Computed values

| compound | space group | system | experiment | method | result |
|---|---|---|---|---|---|
| Te6O11Br2 | Cmcm | +3% shear strain between [001] and [010] | - | r2SCAN | average nearest-neighbor distance 2.031 angstrom; shortest O nearest-neighbour distance 1.899 angstrom; maximum distance from O to its first-shell neighbors 2.055 angstrom |
| corundum vanadium(III) oxide | - | biaxially strained by -3% in the (10-10) plane, cell otherwise fixed | - | PBEsol | average nearest-neighbor distance 1.901 angstrom; shortest V nearest-neighbour distance 1.901 angstrom; maximum distance from V to its first-shell neighbors 1.988 angstrom |
| ordered PbSi1.5Ge0.5C2 | P3m1 | biaxially strained by +1.5% in the (0001) plane, cell otherwise fixed | - | rev-vdW-DF2 | average nearest-neighbor distance 2.082 angstrom; shortest Si nearest-neighbour distance 1.854 angstrom; maximum distance from Si to its first-shell neighbors 1.967 angstrom |
| rutile zinc fluoride | P42/mnm | - | a = 4.703, c = 3.134 Å (296 K) | PBEsol | average nearest-neighbor distance 2.028 angstrom; cell parameter a 4.721 angstrom; c-axis lattice parameter 3.138 angstrom; ⟨d_NN⟩ (Zn site, 6-fold coordination) 2.039 angstrom |
| zirconium niobium molybdenum nitride ZrNbMoN3 | P21/m | ε = +2% along [001], all other strain components zero | - | PBEsol | average nearest-neighbor distance 2.184 angstrom; shortest N nearest-neighbour distance 2.162 angstrom; maximum distance from N to its first-shell neighbors 2.259 angstrom |
| ordered W0.5Mo0.5S0.5Se1.5 | P3m1 | biaxially strained by +2% in the (0001) plane, cell otherwise fixed | - | PBE+D3(BJ) | average nearest-neighbor distance 2.504 angstrom; shortest Se nearest-neighbour distance 2.534 angstrom; maximum distance from Se to its first-shell neighbors 2.550 angstrom |
| ordered W0.5Mo0.5Se0.75Te1.25 | P3m1 | sheared by +3.38% between the [1-100] and [0001] axes | - | rev-vdW-DF2 | average nearest-neighbor distance 2.642 angstrom; shortest Te nearest-neighbour distance 2.718 angstrom; maximum distance from Te to its first-shell neighbors 2.734 angstrom |
| SnHfSiO6 | P1 | on the lattice of GeHfSiO6 | - | PBEsol | average nearest-neighbor distance 1.760 angstrom; ⟨d_NN⟩ (Sn site, 4-fold coordination) 1.944 angstrom |
| HfSi2O6 | C222 | sheared by +3% between the [001] and [100] axes | - | PBE | average nearest-neighbor distance 1.664 angstrom; shortest Hf nearest-neighbour distance 1.939 angstrom; maximum distance from Hf to its first-shell neighbors 1.946 angstrom |
| ZnWO4 | P2/c | +1.5% shear strain between [100] and [010] | - | PBEsol | average nearest-neighbor distance 1.879 angstrom; shortest Zn nearest-neighbour distance 2.028 angstrom; maximum distance from Zn to its first-shell neighbors 2.219 angstrom |
| Cu2OSe | P-4m2 | sheared by +6.75% between the [100] and [001] axes | - | PBE | average nearest-neighbor distance 2.097 angstrom; shortest Se nearest-neighbour distance 2.394 angstrom; maximum distance from Se to its first-shell neighbors 2.428 angstrom |
| SnSe2 | - | sheet | - | PBEsol | average nearest-neighbor distance 2.707 angstrom; vertical distance between the top and bottom atoms 3.174 angstrom; cell parameter a 3.797 angstrom; ⟨d_NN⟩ (Sn site, 6-fold coordination) 2.707 angstrom |
| SnTe (tin(II) telluride) | R-3m | cell parameters taken from GeTe | - | LDA | average nearest-neighbor distance 2.948 angstrom; ⟨d_NN⟩ (Sn site, 6-fold coordination) 2.948 angstrom |
| manganese cobalt tungsten oxide MnCoW2O8 | P2 | ε = -2.25% along [001], all other strain components zero | - | PBEsol | average nearest-neighbor distance 1.885 angstrom; shortest O nearest-neighbour distance 1.814 angstrom; maximum distance from O to its first-shell neighbors 2.111 angstrom |
| cobalt nickel silicide CoNi2Si6 | I4/mmm | sheared by +6.75% between the [001] and [100] axes | - | PBE | average nearest-neighbor distance 2.297 angstrom; shortest Co nearest-neighbour distance 2.286 angstrom; maximum distance from Co to its first-shell neighbors 2.355 angstrom |
| Sb2Se3 (antimony triselenide) | - | 2D form, +4% uniaxial strain along the shortest lattice vector, other dimensions fixed | - | PBEsol | average nearest-neighbor distance 2.699 angstrom; vertical distance between the top and bottom atoms 5.864 angstrom; shortest Sb nearest-neighbour distance 2.607 angstrom; maximum distance from Sb to its first-shell neighbors 3.024 angstrom |
| Pu2C3-type lanthanum sesquicarbide | - | biaxially strained by +1.6% in the (001) plane, cell otherwise fixed | - | PBE | average nearest-neighbor distance 1.877 angstrom; shortest La nearest-neighbour distance 2.702 angstrom; maximum distance from La to its first-shell neighbors 3.049 angstrom |
| tin platinum sulfide SnPtS4 | - | 2D form, biaxial in-plane strain ε = +0.5% | - | PBE | average nearest-neighbor distance 2.443 angstrom; vertical distance between the top and bottom atoms 2.795 angstrom; shortest S nearest-neighbour distance 2.411 angstrom; maximum distance from S to its first-shell neighbors 2.592 angstrom |
| Sn3SSeTe | P3m1 | cell parameters taken from Pb3SSeTe | - | PBEsol | average nearest-neighbor distance 2.948 angstrom; ⟨d_NN⟩ (Sn site, 6-fold coordination) 3.082 angstrom |
| tantalum zirconium selenide TaZrSe4 | P-3m1 | cell parameters taken from TaMoSe4 | - | PBE+D3(BJ) | average nearest-neighbor distance 2.603 angstrom; ⟨d_NN⟩ (Zr site, 6-fold coordination) 2.630 angstrom |
| HfS2 (hafnium disulfide) | - | 2D form, uniaxial Δa/a_0 = +4%, with a the shortest lattice vector | - | PBEsol | average nearest-neighbor distance 2.517 angstrom; vertical distance between the top and bottom atoms 2.835 angstrom; shortest Hf nearest-neighbour distance 2.517 angstrom; maximum distance from Hf to its first-shell neighbors 2.551 angstrom; transverse in-plane strain ε_trans -0.765 % |
| BiSb3S3Te3 | R3m | ε = -3% along [100], all other strain components zero | - | PBE+D3(BJ) | average nearest-neighbor distance 2.810 angstrom; shortest Bi nearest-neighbour distance 2.716 angstrom; maximum distance from Bi to its first-shell neighbors 2.737 angstrom |
| Ba2NbTiO6 | P4/mmm | +5.4% shear strain between [100] and [001] | - | PBEsol | average nearest-neighbor distance 2.160 angstrom; shortest Ti nearest-neighbour distance 2.017 angstrom; maximum distance from Ti to its first-shell neighbors 2.020 angstrom |
| W3Se5Te | - | 2D form | - | r2SCAN | average nearest-neighbor distance 2.554 angstrom; vertical distance between the top and bottom atoms 3.573 angstrom; cell parameter a 3.356 angstrom; unit cell dimension b 17.41 angstrom; ⟨d_NN⟩ (W site, 6-fold coordination) 2.569 angstrom |